With DFT (LDA), we obtain for a sheet of AlTe an electron affinity of 3.64 eV. Calculations on Sr3Zr2SnO9 (space group Cmmm, orthorhombic) with DFT-PBEsol yield a calculated Eg of 3.73 eV. With DFT (LDA), we obtain for Si at the Al position (site 2 of 2) in Al2AsSb (space group P2, monoclinic) (sublattice concentration 1/12) a substitution energy E_sub of 1.65 eV. Calculations on Hf2SiGe (space group Pmmm, orthorhombic) with DFT-PBE yield a volume per atom of 18.4 Å3/atom. Calculations on a (0001)-oriented surface of yttrium oxide (Y2O3) (space group R-3c, rhombohedral) (slab thickness = 10.1 Å) with DFT-PBEsol (remark: doubtful: it includes the strain energy of another functional's geometry) yield a surface energy of 1.55 J m⁻². Experimentally, Y2O3 (cubic, Ia-3) has a mean surface energy of 1.66 J/m² (surface enthalpy). Calculations on CoTi (space group Pm-3m) with RPBE (remark: doubtful) yield a near-EF spin polarization of 31.82 % and a largest atomic spin magnetic moment of 0.819 Bohr magnetons. Calculations on Zn at the Ga position in Th2Ga (space group I4/mcm, tetragonal) (sublattice concentration 1/8) with DFT-r2SCAN yield a length of lattice vector a of 7.577 Å, a lattice parameter c of 5.776 Å, a mean dopant-site bond length (CN = 10) of 3.138 Å and a volumetric strain based on volume per atom of -0.408 %. Calculations on a thin film exposing the (100) face of titanium disilicide (TiSi2) (thickness ≈ 7 Å, Ta substituted for the outermost Ti) with DFT-PBEsol yield a mean NN distance of 2.463 Å, a height difference Δz between the highest and lowest atoms of 5.797 Å and a distance from a substituted site to the nearest host atom in the film of 2.478 Å. Calculations on the rock-salt calcium selenide (001) surface (slab thickness = 8.8 Å) with DFT-PBEsol yield a surface energy of 0.44 J m⁻². With DFT-PBE, we obtain for the (10-10) surface of wurtzite ZnTe (space group P63mc) (11.1 Å film) an electron affinity of 3.40 eV. When ZnTe (F-43m) is measured, the electron affinity is 3.5 eV (300 K). Calculations on a neutral vacancy on the Nb sublattice in TiNbO4 (space group I-4m2, tetragonal) (30-atom supercell, referenced to the pure elements) with DFT-PBE yield an energy of formation of 1.17 eV. With DFT-PBEsol, we obtain for Au at the Ni position in Co3NiSi4 (space group R3, rhombohedral) (sublattice concentration 1/4) a substitution energy E_sub of 2.85 eV. With DFT (LDA), we obtain for the (11-20) surface of In2PAs (space group R-3m) (7.8 Å film) a work function of 4.94 eV. Calculations on the CdAg (11-20) surface (space group P-6m2, hexagonal) (slab thickness = 6.0 Å) with PBE+D3 (remark: doubtful: it includes the strain energy of another functional's geometry) yield a surface energy of 1.16 J m⁻². Calculations on SnPt2Se6 (space group C2/m, monoclinic) with DFT-PBE (remark: doubtful: it includes the strain energy of another functional's geometry) yield an E_f of -0.35 eV/atom. Calculations on P at the C position (next to 3 Si and 1 Ta) in TaSiC2 (space group P63mc, hexagonal) (sublattice concentration 1/16) with DFT-PBEsol yield a D(E) averaged from about 0.4 eV below to about 0.4 eV above EF of 0.338 states/eV per atom. With DFT-PBEsol, we obtain for the YScAlN3 (11-20) surface (space group P3m1, trigonal) (slab thickness = 6.4 Å) an electron affinity of 2.06 eV. With DFT-PBEsol, we obtain for the HfZr3 (0001) surface (space group P63/mmc, hexagonal) (slab thickness = 5.1 Å) a mean NN distance of 2.913 Å, a height difference between the highest and lowest nuclei in the film of 2.324 Å and a minimum atomic pair distance r_min of 2.913 Å. Calculations on the CoNiSi2 (001) surface (space group P21, monoclinic) (slab thickness = 13.3 Å) with DFT-r2SCAN yield a D(E) averaged from about 0.2 eV below to about 0.2 eV above EF of 0.457 states/eV per atom. With RPBE, we obtain for BaSrTiSnO6 (space group F-43m, cubic) (remark: doubtful: it includes the strain energy of another functional's geometry) an E_f of -2.49 eV/atom. Calculations on a neutral vacancy on the Ag sublattice (site 4 of 4) in Ag6InSn (space group Pmm2, orthorhombic) (32-atom supercell) with r²SCAN+D3(BJ)-ATM yield a D(E) averaged from about 0.4 eV below to about 0.4 eV above EF of 0.288 states/eV per atom. With SevenNet-0 (machine-learned potential), we obtain for NaInF4 (space group R-3m, rhombohedral) a wavenumber of the lowest-lying optical phonon at the Brillouin zone centre (negative if imaginary) of 105.9 1/cm. With DFT-PBEsol, we obtain for the Nb3V2N5 (010) surface (space group Amm2, orthorhombic) (slab thickness = 21.4 Å) a work function of 4.03 eV. Calculations on Al4Sb3As (space group P-43m) with DFT-PBE (remark: doubtful: the k-mesh, or the interpolation on it, may be too coarse) yield an average electronic part of the relative permittivity of 11.91. Calculations on thallium hexachlorostannate (Tl2SnCl6) (space group Fm-3m, cubic) with DFT (LDA) yield an E_f of -1.40 eV/atom. With DFT (LDA), we obtain for Ti2InN (space group P63/mmc, hexagonal) a length of lattice vector a of 3.028 Å and a lattice parameter c of 13.74 Å. As measured, Ti2InN (P63/mmc) has a = 3.074, c = 13.975 Å (powder XRD). Calculations on the bcc iron (111) surface (slab thickness = 9.8 Å) with PW91 yield a net spin moment of 2.57 μB per atom. With SevenNet-0 (machine-learned potential), we obtain for a neutral C interstitial in SnSi3C4 (space group R3m, rhombohedral) (32-atom supercell, referenced to the pure elements) an energy of formation of 2.81 eV. With DFT-PBE, we obtain for the CaAl2Si2 (11-20) surface (space group P-3m1, trigonal) (slab thickness = 4.2 Å) a mean NN distance of 2.576 Å, a height difference between the highest and lowest nuclei in the film of 2.445 Å and a minimum atomic pair distance r_min of 2.473 Å. Calculations on a neutral H interstitial in matlockite (PbFCl) (space group P4/nmm) (24-atom cell) with DFT-PBE yield a calculated maximum gap around the Fermi energy of 3.478 eV and a calculated gap between the highest occupied and lowest unoccupied levels of 0.000 eV. In the lab, undoped PbFCl (P4/nmm) shows a band gap of 5.2 eV (single crystal, reflection spectroscopy). With r²SCAN+rVV10+SOC, we obtain for the CaPtGa (010) surface (space group Pnma, orthorhombic) (slab thickness = 8.8 Å) a D(E) averaged from about 0.2 eV below to about 0.2 eV above EF of 0.532 states/eV per atom. Calculations on ScNi2Si2 (space group I4/mmm, tetragonal) with DFT-PBE yield a length of lattice vector a of 3.818 Å, a lattice parameter c of 9.603 Å, a ρ of 5.185 g cm⁻³, a mean NN distance of 2.409 Å and a minimum atomic pair distance r_min of 2.276 Å. Experiment gives it a = 3.806, c = 9.579 Å (tetragonal).